Compound	Symmetry	Case	Method	Remark	Result	lab value
Ag2HgSnSTe3	Cm	+1.6% biaxial strain in the (010) plane	r2SCAN	-	out-of-plane strain normal to (010) -1.429 %	-
Al2CoRh	P4/mmm	P4/mmm-type order, 67% pairs of dissimilar atoms	PET-OMat-S (machine-learned potential)	-	heat of formation -0.8 eV atom⁻¹	-
Pt3Ni4Sn	C2/m	-	PBEsol	-	heat of formation -0.2 eV atom⁻¹	-
V3NbO10	P1	P = 1.5 GPa	PBEsol	-	computed minimum direct energy gap 1.321 eV	-
Fe8Ag	I4/mmm	-	MVS	-	total magnetic moment per atom 2.4 μB/atom	-
Ta2Co	I4/mcm	-	EAM (force field)	-	volume 16 Å³/atom	volume = 15.49 Å³/atom (diffraction)
TiZr2S6	P-31c	-	GLLB-SC	-	effective mass of electrons 0.76 m₀	-
CdPb3SSe3	Imm2	uniaxial [100] strain of +2%, laterally clamped	r2SCAN	doubtful	effective mass of electrons 0.43 m₀	-
KAg2PCl6	R3	+3% biaxial strain in the (0001) plane, other dimensions held	HSE06	-	computed VBM–CBM gap 3.9 eV	-
Ru2SiGe	P21	-	PBEsol	-	Θ_D (elastic) 453.4 K	-
Ti7Sb	I4/mmm	-	PET-MAD-S 1.6 (machine-learned potential)	without LO-TO splitting	highest phonon wavenumber at q = 0 (without LO–TO splitting) 248 cm⁻¹	-
ordered SnSe0.5Te0.5	-	two-dimensional (2D) nanosheet, under an in-plane biaxial strain of -1%	LDA	-	effective mass of electrons 0.14 m₀	-
Au3Ir	Pm-3m	-	PBEsol	-	heat of formation 0.4 eV atom⁻¹	-
PbIn2S5	P1	using the In2SnS5 cell parameters	PBEsol+D3	-	effective mass of electrons 0.32 m₀	-
MgHg3Se3Te	Amm2	-	LDA	doubtful: it includes the strain energy of another functional's geometry	heat of formation -0.4 eV atom⁻¹	-
Ta5Nb3	P4/mmm	+1.5% biaxial strain in the (001) plane, other dimensions held	WC	-	electronic DOS in a window of about ±0.2 eV centered on the Fermi energy 1.529 states/eV per atom	-